Ru<sub>5</sub>CoNi<sub>2</sub> intermetallic (I4/mmm), at 4 GPa; OFR2; density of states within about 0.2 eV of the Fermi level: 1.089 states/eV per atom; spin polarisation near the Fermi level: 1.48 %; largest spin moment on one atom: 1.292 μB
AsTe (Fm-3m); hybrid DFT (HSE06); energy of formation: 0.17 eV per atom
Li3YAs2 (P-3m1); DFT (r2SCAN); volume: 17.5 Å³ per atom
Hf10Ga6N (P-31m), +2.25% shear strain between [11-20] and [1-100]; v2-sregTM; density of states within about 0.4 eV of the Fermi level: 0.646 states/eV per atom
AlGa<sub>2</sub>P<sub>2</sub>As (I4/mmm); PET-OMAD-S (machine-learned potential) (remark: without LO-TO splitting); top optical phonon: 265 cm⁻¹
Y<sub>3</sub>PtCd<sub>2</sub> intermetallic (P-3m1); TASK; density of states within about 0.2 eV of the Fermi level: 0.492 states/eV per atom
Al4Si2SeS (C2); DFT (PBEsol); volume: 22.4 Å³ per atom
Ba3FeNb2O9 (P-3m1); AM05; density of states within about 0.4 eV of the Fermi level: 0.190 states/eV per atom; spin polarisation near the Fermi level: -99.40 %; largest spin moment on one atom: 3.603 μB
Li3VO4 (P2/c), -3% uniaxial strain along [010]; PET-MAD-S 1.6+D3(BJ) (machine-learned potential); volume: 8.1 Å³ per atom [expt.: unstrained Li3VO4 (Pmn21): volume 10.65 Å³/atom (diffraction)]
LiScInAl intermetallic (Pmmm); AM05; energy of formation: -0.34 eV per atom
ordered Cd<sub>0.875</sub>Hg<sub>0.125</sub>S<sub>0.75</sub>Se<sub>0.25</sub> (P3m1); Stillinger-Weber (force field); lowest optical phonon at the zone centre (negative if imaginary): 28.70 cm⁻¹
cesium lead iodide (CsPbI<sub>3</sub>) (Cmcm), biaxially strained by +1.6% in the (001) plane; MS2; onset of strong absorption (10 per μm): 2.785 eV; reflectance at 589 nm: 17.93 %; refractive index at 589 nm: 2.469; extinction coefficient at 589 nm: 0.000; refractive index at 193 nm: 1.835; extinction coefficient at 193 nm: 0.651 [expt.: unstrained CsPbI3 (phase not stated): refractive index 2.46 (at 435 nm)]
ordered Mg<sub>0.5</sub>Cd<sub>0.5</sub>Te (P1), 58% unlike-species pairs, Cm ordering; DFT (r2SCAN); energy relative to the Pmc21 order: -0.052 meV/atom
Rb<sub>2</sub>GeBr<sub>2</sub>I<sub>2</sub> (I4/mmm); vdW-DF3-opt2; elastic Debye temperature: 131.2 K
Li<sub>2</sub>HCl (R-3m), biaxially strained by +2% in the (0001) plane; WC; hole mass (harmonic mean over directions): 0.801 m_e; energy relative to the unstrained cell: 2.617 meV/atom; mean in-plane stress, positive in tension: 1.565 GPa
NbMoSnC (niobium molybdenum tin carbide) (P-3m1); PET-OMAD-S (machine-learned potential); shear modulus (Hill average): 66.29 GPa; Young's modulus (Hill average): 175.6 GPa; elastic constant C11: 241.6 GPa; elastic constant C12: 117.1 GPa; elastic constant C13: 137.5 GPa; elastic constant C33: 232.2 GPa